{"formula": "MnBe8Sn3Si4P16", "sg": "I-4", "xc": "r²SCAN", "cell volume per atom [Å³ per atom]": 18.0}
{"formula": "ScZr3N", "sg": "Pmn2_1", "xc": "r²SCAN", "cell volume per atom [Å³ per atom]": 19.5}
{"formula": "wurtzite InAs", "sg": "P63mc", "xc": "r2SCAN+rVV10", "cell volume per atom [Å³ per atom]": 28.1, "experiment": "InAs (F-43m): volume = 27.79 Å³/atom (diffraction)"}
{"formula": "V3WO4(PO4)4", "sg": "P2", "xc": "r2SCAN+rVV10", "cell volume per atom [Å³ per atom]": 11.0}
{"formula": "strontium nickel molybdate", "sg": "C2/m", "xc": "HSE", "cell volume per atom [Å³ per atom]": 12.1, "experiment": "Sr2NiMoO6 (I4/m): volume = 12.16 Å³/atom (diffraction)"}
{"formula": "Mg2PtSn", "sg": "F-43m", "xc": "r²SCAN", "cell volume per atom [Å³ per atom]": 18.2}
{"formula": "YInSe3", "sg": "Pnma", "xc": "r2SCAN+rVV10", "cell volume per atom [Å³ per atom]": 24.4}
{"formula": "CaSnN2", "sg": "Pna2_1", "xc": "HSE", "cell volume per atom [Å³ per atom]": 16.4}
{"formula": "TiPd5", "sg": "Cmmm", "xc": "r²SCAN", "cell volume per atom [Å³ per atom]": 14.8}
{"formula": "Sc2SeS2", "sg": "Immm", "xc": "r²SCAN", "cell volume per atom [Å³ per atom]": 22.8}
{"formula": "Li4CoSbO6", "sg": "C2", "xc": "r2SCAN+U", "cell volume per atom [Å³ per atom]": 8.8}
{"formula": "La5IrAu2", "sg": "Pbam", "xc": "r2SCAN+rVV10", "cell volume per atom [Å³ per atom]": 29.5}
{"formula": "Cu2Sn", "sg": "P4/nmm", "xc": "r²SCAN", "cell volume per atom [Å³ per atom]": 15.7}
{"formula": "HfTaSe", "sg": "P4/nmm", "xc": "r2SCAN+D4", "cell volume per atom [Å³ per atom]": 20.2}
{"formula": "BaZn2O3", "sg": "Immm", "xc": "r2SCANh", "cell volume per atom [Å³ per atom]": 13.2}
{"formula": "SrCu2GeS4", "sg": "I-42m", "xc": "HSE06+D3", "cell volume per atom [Å³ per atom]": 19.4, "experiment": "SrCu2GeS4 (P32): volume = 20.81 Å³/atom (diffraction)"}
{"formula": "KNaZnP2O7", "sg": "P2_1/c", "xc": "r²SCAN", "cell volume per atom [Å³ per atom]": 14.1}
{"formula": "LuCrB4", "sg": "Pbam", "xc": "r2SCAN+rVV10", "cell volume per atom [Å³ per atom]": 9.3}
{"formula": "Cs16Hg7SnI8Br24", "sg": "Cm", "xc": "HSE", "cell volume per atom [Å³ per atom]": 47.0}
{"formula": "Sr3Si2As4", "sg": "C2/c", "xc": "r2SCAN+rVV10", "cell volume per atom [Å³ per atom]": 26.7, "experiment": "volume = 26.78 Å³/atom (diffraction)"}
{"formula": "Ga5P3Te3", "sg": "Pc", "xc": "HSE", "cell volume per atom [Å³ per atom]": 24.9}
{"formula": "Zr30Nb6C30N", "sg": "P2/m", "case": "no spin", "xc": "r²SCAN", "cell volume per atom [Å³ per atom]": 13.6}
{"formula": "Ga2AlTe3", "sg": "C2/m", "xc": "r2SCAN+rVV10", "cell volume per atom [Å³ per atom]": 30.9}
{"formula": "Tl2BaTe2", "sg": "R-3m", "xc": "optB86b-vdW", "cell volume per atom [Å³ per atom]": 38.4}
{"formula": "La36CrMo5O72", "sg": "P-1", "xc": "r²SCAN", "cell volume per atom [Å³ per atom]": 15.9}
{"formula": "CaIrIn2", "sg": "Cmcm", "xc": "r²SCAN", "cell volume per atom [Å³ per atom]": 22.4}
{"formula": "Ag4Bi2O5", "sg": "Pnna", "xc": "HSE", "cell volume per atom [Å³ per atom]": 17.5, "experiment": "volume = 16.22 Å³/atom (diffraction)"}
{"formula": "BiTeO4", "sg": "Cc", "xc": "HSE06+D3", "cell volume per atom [Å³ per atom]": 13.5}
{"formula": "MnNi14Al", "sg": "P4/mmm", "xc": "r²SCAN", "cell volume per atom [Å³ per atom]": 10.8}
{"formula": "Nb4CuSi", "sg": "P4/mcc", "xc": "r2SCAN+rVV10", "cell volume per atom [Å³ per atom]": 16.1}
{"formula": "CuZn2GaTe4", "sg": "I-42m", "xc": "HSE06+D3", "cell volume per atom [Å³ per atom]": 26.9}
{"formula": "PdSe2", "sg": "C2/c", "xc": "HSE", "cell volume per atom [Å³ per atom]": 21.2, "experiment": "PdSe2 (Pbca): volume = 21.20 Å³/atom (diffraction)"}